Computed values

[r2SCAN meta-GGA] TaWN2 (Pmm2) (remark: without LO-TO splitting): highest Γ-point phonon frequency = 604 cm^-1
[DFT (PBEsol)] AlYO3 (I4/mcm) (remark: without LO-TO splitting): highest Γ-point phonon frequency = 790 cm^-1
[PET-OMat-S (machine-learned potential)] ordered Nb0.25Ta0.75O2 (Immm) (remark: without LO-TO splitting): highest Γ-point phonon frequency = 706 cm^-1
[DFT (PBE)] rock-salt ZrN (remark: without LO-TO splitting): highest Γ-point phonon frequency = 476 cm^-1
[PET-OMat-S (machine-learned potential)] PdSb2 (C2/c) (remark: without LO-TO splitting): highest Γ-point phonon frequency = 205 cm^-1
[DFT (PBE)] ordered Nb0.5Ta0.5 (Pm-3m) (remark: without LO-TO splitting): highest Γ-point phonon frequency = 192 cm^-1
[GFN1-xTB (tight binding)] hexagonal-diamond Ge (P63/mmc) (remark: without LO-TO splitting): highest Γ-point phonon frequency = 230 cm^-1; vs measured: highest zone-centre phonon 299 cm⁻¹ (4-layer polytype, powder, Raman)
[CHGNet 0.3.0 (machine-learned potential)] Co2PF (R-3m) (remark: doubtful: it relaxed to a cell whose proportions differ from the given one's by over 8%; without LO-TO splitting): highest Γ-point phonon frequency = 297 cm^-1
[PET-MAD-S 1.6+D3(BJ) (machine-learned potential)] Rb5PCl2 (P4/mmm) (remark: without LO-TO splitting): highest Γ-point phonon frequency = 167 cm^-1
[CHGNet 0.3.0+D3(BJ) (machine-learned potential)] AlSc2N3 (P-3m1), uniaxial strain ∥ [0001]: +1.6%, transverse dimensions constant (remark: without LO-TO splitting): highest Γ-point phonon frequency = 652 cm^-1
[PET-OMat-S (machine-learned potential)] Mo2W (P-3m1), biaxial ε∥ = +3.6%, (0001) plane (remark: without LO-TO splitting): highest Γ-point phonon frequency = 202 cm^-1
[BLYP] ordered Hf0.25Ti0.75 (P4/mmm) (remark: without LO-TO splitting): highest Γ-point phonon frequency = 201 cm^-1
[PBE+D3(BJ)] ordered AlSe0.75S0.25 (P3m1), biaxial ε∥ = -1.5%, (0001) plane (remark: without LO-TO splitting): highest Γ-point phonon frequency = 479 cm^-1
[rev-vdW-DF2] ordered W0.5Mo0.5Se2 (P-6m2) (remark: without LO-TO splitting): highest Γ-point phonon frequency = 343 cm^-1
[MACE-MPA-0 (machine-learned potential)] ordered In0.5Al1.5O3 (Cm) (remark: without LO-TO splitting): highest Γ-point phonon frequency = 778 cm^-1
[DFT (PBE)] ZnSr2N2 (I4/mmm), biaxial ε∥ = +1%, (001) plane (remark: without LO-TO splitting): highest Γ-point phonon frequency = 639 cm^-1
[PET-MAD-S 1.6+D3(BJ) (machine-learned potential)] Li5NCl2 (R-3m), at 6 GPa (remark: without LO-TO splitting): highest Γ-point phonon frequency = 787 cm^-1
[PET-OMat-S (machine-learned potential)] InBAsSb (Pmm2) (remark: doubtful: it relaxed to a cell whose proportions differ from the given one's by over 8%; without LO-TO splitting): highest Γ-point phonon frequency = 570 cm^-1
[DFT (PBEsol)] WSSe, sheet, -1% biaxial strain in its plane (remark: without LO-TO splitting): highest Γ-point phonon frequency = 424 cm^-1
[Stillinger-Weber (force field)] Zn2HgSeTe2 (P3m1), under an applied pressure of 2 GPa (remark: without LO-TO splitting): highest Γ-point phonon frequency = 313 cm^-1
[PET-OMAD-S (machine-learned potential)] CuAu-type InCuS2, uniaxial strain ∥ [100]: +2% (remark: without LO-TO splitting): highest Γ-point phonon frequency = 296 cm^-1; vs measured: unstrained InCuS2 (I-42d): highest zone-centre phonon 328 cm⁻¹ (infrared spectroscopy)
[DFT-LDA] BiIn (Fm-3m) (remark: without LO-TO splitting): highest Γ-point phonon frequency = 101 cm^-1
[rVV10] Sn4MoS10 (P-3m1) (remark: without LO-TO splitting): highest Γ-point phonon frequency = 346 cm^-1
[GFN1-xTB (tight binding)] ordered InP0.5As0.5 (P-4m2), shear strain of +2.25% between the [001] and [100] directions (remark: without LO-TO splitting): highest Γ-point phonon frequency = 329 cm^-1